Computed values

| formula | space group | case | experiment | functional | remark | result |
|---|---|---|---|---|---|---|
| AlGa$_{3}$P$_{3}$Sb | P3m1, #156 | - | - | r²SCAN | - | lattice constant a 3.965 Å; lattice constant c 26.23 Å |
| La2NiAu3Ge4 | P-4m2 | neutral Ge vacancy (site 1 of 3), 30-atom cell | - | GAM | - | density of states within about 0.4 eV of the Fermi level 0.588 states/eV per atom |
| GaIn$_{2}$P$_{2}$As | Pm, #6 | - | - | BEEF-vdW | - | calculated widest gap near the Fermi level 0.363 eV; calculated gap between filled and empty levels 0.363 eV |
| Cu$_{3}$AgPd$_{2}$ (101) | P4/mmm, #123 | 11.4 Å film | - | TM | - | work function 4.62 eV |
| hexagonal yttrium disilicide | - | Li$_{\mathrm{Si}}$, 1 in 16 | - | TM | - | density of states within about 0.4 eV of the Fermi level 0.460 states/eV per atom |
| MnGa$_{2}$O$_{4}$ (manganese gallate) | C2/m, #12 | - | - | GGA-PBEsol | not the ground state | calculated band gap 0.24 eV |
| SnSrTeO$_{6}$ (11$\bar{2}$0) | P312, #149 | 5.3 Å film | - | HISS+SOC | - | calculated band gap 4.61 eV |
| TiTaSi | P4/nmm | - | - | GGA-PBEsol | - | formation energy -0.63 eV/atom |
| Ge$_{2}$Te$_{3}$ | P$\bar{3}$1m, #162 | - | - | rev-vdW-DF2 | - | calculated band gap 0.00 eV |
| Zr2WTi2C5 | R3m | Hf substituting for Zr (site 1 of 2), 1 in 8 | - | HSE | - | density of states within about 0.4 eV of the Fermi level 0.178 states/eV per atom |
| VZrO$_{4}$ | P2/c, #13 | - | - | SOGGA11 | - | largest spin moment on one atom 0.928 μB |
| YHBrI | P63mc | sheet, 2 layers | - | r2SCAN+rVV10 | - | calculated smallest direct gap 3.733 eV |
| In4GaAs5 | I4/m | - | - | r²SCAN | - | density 6.757 g/cm³; mean distance to the nearest neighbour 2.745 Å; lattice constant a 8.896 Å; lattice constant c 5.612 Å; mean distance from As to its 6 nearest neighbours 2.812 Å |
| L12-ordered PtFe$_{3}$ | - | Ta$_{\mathrm{Fe}}$, 1 in 24 | - | r²SCAN | doubtful: the cells may differ in a second way, such as a distortion that only some of them made, so their differences needn't come from the stated change | density of states within about 0.4 eV of the Fermi level 0.748 states/eV per atom; spin polarisation near the Fermi level -69.97 %; net spin moment of the cell 69.31 μB; largest spin moment on one atom 3.238 μB |
| PtRh$_{2}$Sc$_{3}$ | P4/mmm, #123 | Ti$_{\mathrm{Sc}}$ (next to 4 Pt and 4 Rh), 8.33% Ti | - | GGA-PBEsol | - | density of states within about 0.4 eV of the Fermi level 0.605 states/eV per atom |
| Zn$_{8}$Pd | I4/mmm, #139 | - | - | r²SCAN | - | density of states within about 0.4 eV of the Fermi level 0.245 states/eV per atom |
| SnCaSr (110) | F$\bar{4}$3m, #216 | 8.2 Å film | - | r²SCAN | - | ionization energy 3.33 eV |
| Ga$_{2}$In$_{4}$P$_{3}$Sb$_{3}$ | C2, #5 | P$_{\mathrm{In}}^{0}$ (site 2 of 2), 24-atom cell | - | r²SCAN | - | mean outward shift of the defect site's first shell of neighbours -0.085 Å; largest shift of a host atom 0.239 Å |
| ZnCu$_{2}$Sr$_{2}$O$_{2}$Se$_{2}$ | I4/mmm, #139 | - | band gap 2.2 eV | GGA-PBEsol | - | calculated smallest direct gap 0.711 eV |
| CaPtH₄ | Immm | - | - | r²SCAN | - | calculated smallest direct gap 1.966 eV |
| rhombohedral molybdenum diboride | - | Al$_{\mathrm{Mo}}$, 1 in 8 | - | BEEF-vdW | - | density of states within about 0.4 eV of the Fermi level 0.246 states/eV per atom |
| Sn$_{2}$Ga$_{3}$RhY$_{3}$ (10$\bar{1}$0) | P$\bar{6}$2m, #189 | 18.6 Å film | - | N12 | - | density of states within about 0.2 eV of the Fermi level 0.389 states/eV per atom |
| Cu$_{4}$PdSr$_{2}$Sb$_{3}$ | C222, #21 | As$_{\mathrm{Sb}}$ (4-fold site), 1 in 9 | - | r²SCAN | - | substitution energy -0.04 eV |
| B-Ta2O5 | C2/c | - | Ta2O5 (β): formation enthalpy -489 kcal/mol (powder, 298.15 K, combustion bomb calorimetry) | GGA-PBEsol | - | formation energy -2.91 eV/atom |
| InCu$_{2}$Ba (10$\bar{1}$0) | P6$_{3}$/mmc, #194 | 11.7 Å film | - | LDA | - | calculated band gap 0.00 eV |
| Pd$_{4}$Sr$_{2}$P$_{3}$ (100) | I$\bar{4}$m2, #119 | 6.3 Å film | - | r2SCAN+rVV10 | - | density of states within about 0.2 eV of the Fermi level 0.439 states/eV per atom |
| SrRbSb | P4/nmm, #129 | - | - | r2SCAN+D4 | doubtful | hole mass (harmonic mean over directions) 1.018 m_e |
| MgBaO$_{2}$ (100) | P4/nmm, #129 | 7.8 Å film | - | GGA-PBEsol | - | ionization energy 4.05 eV |
| InAgPt$_{6}$ | P4/mmm, #123 | V$_{\mathrm{In}}^{0}$, 32-atom cell | - | LDA | - | density of states within about 0.4 eV of the Fermi level 0.874 states/eV per atom |
| ZrSnS3Se | P3m1 | Sb substituting for Sn (site 1 of 2), 1 in 6 | - | mTASK | doubtful | net spin moment of the cell 0.125 μB; largest spin moment on one atom 0.024 μB |
| Ba$_{5}$As$_{2}$ | P$\bar{1}$, #2 | V$_{\mathrm{Ba}}^{0}$ (4-fold site), 28-atom cell | - | vdW-DF3-opt2 | - | density of states within about 0.4 eV of the Fermi level 0.956 states/eV per atom |
| Ga$_{5}$MnSc$_{6}$ (001) | Immm, #71 | 13.9 Å film | - | HSE | - | calculated band gap 0.00 eV |